DFT results

According to RS-DDH, YScF6 (Fm-3m) has a computed bandgap energy of 12.39 eV.

At the r2SCAN level, Mg4ZnS2Se3 (Imm2) (-0.75% biaxial strain in the (001) plane) shows a computed bandgap energy of 3.20 eV.

At the HSE06 level, Ba2MgCaSe4 (P2/m) shows a computed bandgap energy of 2.63 eV.

At the HSE06 level, Co2Pt8ZnCd (I4/mmm, tetragonal) (at 5 GPa) shows a computed bandgap energy of 0.00 eV.

At the M06-SX level, Al2O3 (R3m, rhombohedral) (-1.2% biaxial strain in the (10-10) plane) shows a computed bandgap energy of 6.72 eV. As measured, unstrained Al2O3 (α, R-3c) has a band gap of 8.8 eV (direct).

According to B1WC, InSb has a computed bandgap energy of 0.00 eV. Measurements on InSb (F-43m) find a band gap of 0.18 eV (cubic, 300 K).

At the HISS level, Al2B2P3As (P3m1, trigonal) (+3% shear strain between [0001] and [11-20]) shows a computed bandgap energy of 0.97 eV.

At the HSE06 level, Cd2Al (Cmmm, orthorhombic) (on the lattice of Zn2Al) shows a computed bandgap energy of 0.00 eV.

According to GW (G0W0@r2SCAN), BeZnSe2 (Pmn21, orthorhombic) has a computed bandgap energy of 3.57 eV.

At the r2SCAN+rVV10 level, Lu2HfO5 (C2/c, monoclinic) shows a computed bandgap energy of 5.03 eV.

At the B1WC level, Sr2Sc2O5 (C2/m, monoclinic) shows a computed bandgap energy of 5.06 eV.

At the HSE06 level, Cd4SnSe2Te3 (R3m, rhombohedral) (on the lattice of Pb4SnSe2Te3) shows a computed bandgap energy of 0.34 eV.

At the PBE0+SOC level, BiGaF6 (R-3, rhombohedral) (-0.5% biaxial strain in the (11-20) plane) (remark: doubtful: the k-points may have missed a band edge, or a crossing of bands) shows a computed bandgap energy of 6.33 eV.

According to HSE06, Cu7Al (P-6m2, hexagonal) has a computed bandgap energy of 0.00 eV.

According to r2SCAN, HgZn2S2Se (Imm2) has a computed bandgap energy of 1.00 eV.

At the HISS+SOC level, HfZrRh6 (P4/mmm, tetragonal) (on the lattice of HfNbRh6) shows a computed bandgap energy of 0.00 eV.

According to HSE06, SrZnO2 (R-3m, rhombohedral) (+2% biaxial strain in the (10-10) plane, other dimensions held) has a computed bandgap energy of 3.75 eV. Experiment gives SrZnO2 (Pnma) a band gap of 3.95 eV (nanostructure, optical absorption edge).

At the r2SCAN+SOC level, SrZn2GaSi (I4mm, tetragonal) shows a computed bandgap energy of 0.00 eV.

According to HSE06, AgGaSe2 (R-3m, rhombohedral) (on the lattice of AgAlSe2) has a computed bandgap energy of 0.87 eV. Measurements on unstrained AgGaSe2 (chalcopyrite, I-42d) find a band gap of 1.8 eV (298 K).

At the HISS+SOC level, YTaGe (P4/nmm, tetragonal) (on the lattice of YZrGe) shows a computed bandgap energy of 0.00 eV.

At the Hartree-Fock level, RbPt2Se3 (R-3m, rhombohedral) (remark: doubtful: it relaxed to a cell whose proportions differ from the given one's by over 8%) shows a computed bandgap energy of 7.47 eV.

At the AM05 level, TaIrSi (F-43m, cubic) shows a computed bandgap energy of 0.73 eV.

At the PBEsol level, Ge2HfN4 (R3m, rhombohedral) shows a computed bandgap energy of 1.04 eV.

According to HISS, GaSb3Se4Te2 (R3m, rhombohedral) (+0.8% biaxial strain in the (0001) plane) has a computed bandgap energy of 0.30 eV.

At the AM05 level, FeIr3 (P4/mmm, tetragonal) shows a computed bandgap energy of 0.00 eV.

At the HSE06 level, In2STe2 (I41md, tetragonal) shows a computed bandgap energy of 1.86 eV.

According to LDA, SrGeN2 (I-42d, tetragonal) has a computed bandgap energy of 2.80 eV.

According to HSEsol+SOC, Zr3TiN (Pm-3m) has a computed bandgap energy of 0.00 eV.

According to r2SCAN, TiO2 (Fd-3m, cubic) has a computed bandgap energy of 2.19 eV. When TiO2 (anatase, I41/amd) is measured, the band gap is 3.2 eV.

At the HSE03 level, GaAl2N3 (P63mc, hexagonal) (+1% biaxial strain in the (0001) plane, other dimensions held) shows a computed bandgap energy of 4.22 eV. Experimentally, GaAl2N3 (alloy, P63mc) has a band gap of 4.87 eV (film, optical transmittance and reflectance).

At the HSE06 level, RbScO2 (P63/mmc) (-1% uniaxial strain along [1-100]) shows a computed bandgap energy of 5.05 eV.

At the HSE06 level, Ba2V3O9 (P21, monoclinic) (+1% biaxial strain in the (001) plane, other dimensions held) shows a computed bandgap energy of 2.94 eV.